First-principles data

With r2SCAN+U, we obtain for CaCuGe2O6 [P21/c] a formation energy from the elements of -2.04 eV/atom.

Calculations on C7H6AgClO3 [C2/c] with r2SCAN+rVV10 yield a 4d-projected electron count per Ag site in the occupied bands of 9.8, an Ag 4d-band center vs. VBM (occupied states) of -2.46 eV, a 1s-projected electron count per H site in the occupied bands of 0.6, a H 1s-band center vs. VBM (occupied states) of -6.35 eV, a 2p-projected electron count per C site in the occupied bands of 2.7 and a C 2p-band center vs. VBM (occupied states) of -4.92 eV.

With r2SCAN+U+rVV10, we obtain for Cr(SO4)2 [C2/m] a magnetic moment per atom of 0.18 μB/atom.

With r2SCAN + spin-orbit coupling, we obtain for Cs1 F6 Sc1 Zn1 [Imma] a spin-orbit-induced spin splitting in the valence band of 0.00 meV, a valence-band spin-splitting constant of 0.00 eV Å, a conduction-electron spin splitting of 0.00 meV and a SOC-induced spin-splitting parameter α (conduction band) of 0.00 eV Å.

With DFT (r2SCAN), we obtain for Rh5 Sb5 Ta4 [I-4] a me* (DOS) of 1.3 mₑ, an effective density of states at the conduction band edge at room temperature of 3.9e+19 cm⁻³, an energy separation between the two lowest conduction bands of 0.23 eV, a valence-band hole effective mass of 1.4 mₑ, a DOS effective mass m*_DOS (holes) of 3.8 mₑ and a VB effective density of states at room temperature of 1.8e+20 cm⁻³.

Calculations on KLi2AcAs2 [P-3m1] with r2SCAN+rVV10 yield a me* (DOS) of 2.2 mₑ, an effective density of states at the conduction band edge at room temperature of 8.4e+19 cm⁻³, an energy separation between the two lowest conduction bands of 1.48 eV, a valence-band hole effective mass of 0.61 mₑ, a DOS effective mass m*_DOS (holes) of 1.2 mₑ and a VB effective density of states at room temperature of 3.3e+19 cm⁻³.

Calculations on Rb3TlO2 [Pmmn] with r2SCAN+rVV10 yield a 4p-projected electron count per Rb site in the occupied bands of 5.9, a Rb 4p-band center vs. VBM (occupied states) of -10.87 eV, a 6s-projected electron count per Tl site in the occupied bands of 1.6, a Tl 6s-band center vs. VBM (occupied states) of -4.70 eV, a 6p-projected electron count per Tl site in the occupied bands of 1.2 and a Tl 6p-band center vs. VBM (occupied states) of -1.27 eV.

Calculations on the Mössbauer hyperfine parameters of 119Sn in C13H18N2O3Sn [P-1] with r2SCAN+rVV10 yield a Sn Mössbauer isomer shift with respect to CaSnO3 or SnO2 of 1.54 mm/s, a Mössbauer quadrupole splitting of tin of 4.24 mm/s, an EFG Vzz (Sn) of -51.0 ×10²¹ V/m² and an asymmetry parameter η of the Sn EFG tensor of 0.14.

Calculations on LaCe2CuN4 [Cmcm] with hybrid DFT (HSE06) yield a calculated band gap of 1.84 eV.

Calculations on Ag1 Cl4 Mn1 Rb1 [P21/m] with r2SCAN+U+rVV10 yield an electron effective mass me* at 8° from the (001) normal of 0.51 mₑ and an electron mass transverse to that direction of 0.46 mₑ.

Calculations on BaIn2P2 [P21/m] with r2SCAN+rVV10 yield a B/G ratio of 1.59, a vl of 4.06 km/s, a shear sound velocity of 2.38 km/s, an average sound speed v_avg of 2.63 km/s, a characteristic Debye temperature Θ of 261 K and a κL,min of 0.54 W/(m K).

Calculations on Al1 P1 Pt6 Sr2 [R-3m] with DFT (r2SCAN) yield a bulk resistivity times mean free path along the axis where the product is largest of 94.7 ×10⁻¹⁶ Ω m².

With DFT (r2SCAN), we obtain for As1 Ni3 [I-4] a cell volume per atom of 11.7 Å³ per atom.

Calculations on Sc3FeRu4 [P4/mmm] with DFT (r2SCAN) yield a calculated band gap of 0.00 eV.

Calculations on the 193Ir Mössbauer spectrum of IrSF [R3m] with r2SCAN+rVV10 yield an isomer shift (IS) at the Ir site relative to Ir metal of -0.81 mm/s.

Calculations on Cd1 Li1 Nb1 O4 [Cmcm] with DFT (r2SCAN) yield a formation energy from the elements of -2.30 eV/atom.

With DFT (r2SCAN), we obtain for Co2 Pt1 Rb2 S4 [Fmmm] an effective mass of electrons of 1.60 mₑ.

Calculations on Fe1 O4 V1 [P-1] with r2SCAN+U+rVV10 yield a cell volume per atom of 11.7 Å³ per atom. As measured, Fe1 O4 V1 (Cmcm) has a volume of 11.86 Å³/atom (diffraction).

With r2SCAN+rVV10, we obtain for Pd1 Sb2 Sr2 [C2/m] a total DOS at the Fermi energy calculated with SOC of 0.32 per eV per atom.

With DFT (r2SCAN), we obtain for Ag4 Ca3 [R-3] an absorption cross section per unit volume of a small sphere in water from 400 to 700 nm of 40 μm²/μm³ and an absorption cross section per unit volume of a small sphere in water from 700 to 1350 nm of 4.1 μm²/μm³.

Calculations on Cu1 Ir1 Sr3 [Pmmn] with DFT (r2SCAN) yield a bandgap calculated with spin–orbit coupling (SOC) of 0.00 eV.

With DFT (r2SCAN), we obtain for Ca3 Mg1 [P4/mmm] a B0 of 21 GPa.

With DFT (r2SCAN), we obtain for La8Ir3Pt2 [P-1] a 5d-projected electron count per Pt site in the occupied bands of 8.9 and an occupied Pt 5d band centre relative to EF of -3.63 eV.

Calculations on pyrochlore Y2Hf2O7 [Fd-3m] with DFT (r2SCAN) yield a ∂Eg/∂p of -15.1 meV/GPa, a calculated hydrostatic deformation potential of the gap (dE_g/dlnV) of 2.76 eV, a calculated dE_g^dir/d ln V of 2.76 eV and an inverse volume compressibility of 182 GPa.

Calculations on C36H36N2Si2 [P-1] with r2SCAN+rVV10 yield a distance between the nearest nitrogen and hydrogen atoms of 1.01 Å, a distance between the nearest hydrogen and carbon atoms of 1.08 Å, a C–C nearest-neighbor distance of 1.22 Å, a distance between the nearest nitrogen and carbon atoms of 1.38 Å and a distance between the nearest silicon and carbon atoms of 1.83 Å.

With DFT (r2SCAN), we obtain for Ni9 Pt1 V2 [P4/mmm] an ε″ (interband, 3 eV) of 16 and an ε″ (interband, 5 eV) of 5.7.

With DFT (r2SCAN), we obtain for Cu1 In1 Ti1 [Cmcm] a 3d-projected electron count per Ti site in the occupied bands of 3.0, an occupied Ti 3d band centre relative to EF of -1.63 eV, a 3d-projected electron count per Cu site in the occupied bands of 9.7, an occupied Cu 3d band centre relative to EF of -3.65 eV, a 5s-projected electron count per In site in the occupied bands of 1.2 and an occupied In 5s band centre relative to EF of -6.62 eV.

With DFT (r2SCAN), we obtain for Li2ScPuS4 [P2/m] a formation energy from the elements of -1.94 eV/atom.

With DFT (r2SCAN), we obtain for As1 Se1 Th1 [P4/nmm] an ε″ (interband, 3 eV) of 7.6 and an ε″ (interband, 5 eV) of 11.

Calculations on Cu2 La3 Zn1 [P4/mmm] with DFT (r2SCAN) yield a mean Bader atomic volume of lanthanum of 24.6 Å^3, a mean Bader atomic volume of copper of 24.9 Å^3 and a mean Bader atomic volume of zinc of 26.3 Å^3.

With DFT (r2SCAN), we obtain for Ag2 Pd8 Rh1 [C2/m] a mean Bader atomic volume of rhodium of 14.9 Å^3, a mean Bader atomic volume of palladium of 15.4 Å^3 and a mean Bader atomic volume of silver of 15.2 Å^3.

Calculations on Na3Sc2InS6 [C2/m] with DFT (r2SCAN) yield a b-axis electron effective mass of 0.55 mₑ, an electron mass 2° off the a-axis of 0.56 mₑ and an electron effective mass me* at 2° from the (001) normal of 7.3 mₑ.